* tetragonal CuAg in P4/nmm: r²SCAN product of resistivity and electron mean free path along the c direction 9.559 10⁻¹⁶ Ω m²
* tetragonal ScSnTe in P4/nmm, +1% biaxial strain in the (001) plane: r²SCAN (remark: without LO-TO splitting) highest optical phonon frequency at Γ 185 cm⁻¹
* monoclinic Cd4Hg2Se2TeS3 in C2: r²SCAN heat of formation -0.56 eV/atom
* rhombohedral ordered In0.5Al0.5P0.25As0.75 in R3m: B1WC mean atomic volume 24.4 Å³/atom
* monoclinic TiSn3Se8 in P2/m, +1.2% uniaxial strain along [100]: TASK electronic DOS in a window of about ±0.4 eV centered on the Fermi energy 0.179 states/eV per atom
* GaAl4N2P3 in I-4m2: r²SCAN heat of formation -0.77 eV/atom
* hexagonal TlAlO2 in P63/mmc: LAK mean atomic volume 13.0 Å³/atom [measured: TlAlO2 (R-3m): volume = 14.90 Å³/atom (diffraction)]
* Sc2InAlN4 in P4mm: TPSSh calculated band gap 0.95 eV
* hexagonal Ti5Ta in P-62m: r²SCAN electronic DOS in a window of about ±0.2 eV centered on the Fermi energy 1.347 states/eV per atom
* rhombohedral Na2MoBr6 in R-3, -4.5% uniaxial strain along [11-20]: HISS net magnetization 0.22 μB/atom
* monoclinic K2SnCl2I4 in C2/m: PET-OMat-S+D3(BJ) (machine-learned potential) heat of formation -1.36 eV/atom
* rhombohedral Ga4Al3N7 in R3m: TM (remark: doubtful: it includes the strain energy of another functional's geometry) heat of formation -0.91 eV/atom